Task: estimate the PBEsol+D3(BJ) result for In2SSe2 (P-3m1) (+1% biaxial strain in the (0001) plane) (remark: doubtful: the gap is so narrow that the bands may be crossed or inverted).
Answer: calculated VBM–CBM gap 0.11 eV

Q: What does LDA give for LiTaO3 (Cmcm)?
A: The cell volume per atom is 13.3 Å3/atom.
As measured, LiTaO3 (R3c) has a volume of 10.57 Å³/atom (293 K, diffraction).

Task: estimate the r²SCAN result for FeCoPdNi (Pmmm).
Answer: magnetization M 1.45 μB per atom
Experimentally, Fe0.25Co0.25Ni0.25Pd0.25 (alloy, Fm-3m) has a saturation moment per atom of 1.458 μB (50 K, isothermal magnetization curve).

Task: estimate the Tersoff (force field) result for orthorhombic tridymite (SiO2) (C2221, No. 20) (+4.5% axial strain along [010] at fixed cross-section).
Answer: strain energy 13.36 meV/atom and stress along the uniaxial loading direction (positive for tension) 6.037 GPa

Q: What does rigid-ion Morse (force field) give for Sr3Zr2SnO9 (P4/mmm, No. 123)?
A: The elastic stiffness constant C44 is 76.47 GPa, the Poisson's ratio (Voigt–Reuss–Hill average) is 0.260, the isotropic aggregate V_P is 7.399 km s⁻¹, the transverse elastic wave velocity in the polycrystal is 4.213 km s⁻¹ and the Θ_D (elastic) is 577.0 K.

Task: estimate the GLLB-SC result for beta-SiC (+3% axial strain along [110] at fixed cross-section).
Answer: reciprocal of the direction-averaged inverse hole effective mass 0.440 m_0
When unstrained SiC (3C, F-43m) is measured, the hole mass is 0.45 m_e.

Task: estimate the PBEsol result for ordered Ba0.5Sr0.5NbO3 (Fm-3m, No. 225).
Answer: mean density of states in a window of roughly ±0.2 eV centred on E_F 0.248 states/eV per atom, Voigt–Reuss–Hill shear modulus 91.50 GPa, Young's modulus (Voigt–Reuss–Hill average) 236.2 GPa, elastic stiffness constant C11 363.5 GPa, elastic stiffness constant C12 100.7 GPa and elastic stiffness constant C44 71.55 GPa

Task: estimate the RPBE result for ordered Zr0.75Hf0.25O2 (Pmm2, No. 25).
Answer: electron effective mass m* 0.84 m_0